Simulation summary

## O8ScTa2Y (#1)
DFT-HSE06 results
calculated energy band gap: 5.11 eV

## Mg2SSe (#156), (11-20) face, slab thickness = 6.2 Å
DFT-PBE results
calculated energy band gap: 2.95 eV

## As2CaCo2 (#139), (101) face, slab thickness = 7.5 Å
DFT (LDA) results
calculated energy band gap: 0.00 eV

## FLi4N (#88), (001) face, slab thickness = 4.9 Å
PBEsol+D3 results
calculated energy band gap: 0.96 eV

## 2H beta-GaSe, two-dimensional crystal, 2-layer
PBEsol+D3(BJ) results
calculated energy band gap: 1.66 eV
expt.: GaSe (P63/mmc): band gap 2.3 eV (film, 3 layers, 77 K, scanning tunnelling spectroscopy)

## Pb2TeS (R-3m), (11-20) surface, 8.7 Å film
HSEsol results
calculated energy band gap: 1.60 eV

## Ca2ZrHfO6 (R3m)
DFT-PBE results
calculated energy band gap: 3.73 eV

## HfO4Zr (#119), (100) face, slab thickness = 6.0 Å
optB88-vdW results
calculated energy band gap: 3.71 eV

## CrFeTe2 (#44), (010) face, slab thickness = 11.4 Å
AM05 results
calculated energy band gap: 0.00 eV

## Al2GaN4Y (#12), (010) face, slab thickness = 4.6 Å
DFT-PBEsol results
calculated energy band gap: 0.00 eV

## Bi, thin (11-20)-oriented layer, approx. thickness 14 Å, Sn instead of the outermost Bi
HSEsol results
calculated energy band gap: 0.00 eV

## Ga2In6SSe6Te, two-dimensional crystal
DFT-HSE06 results
calculated energy band gap: 2.27 eV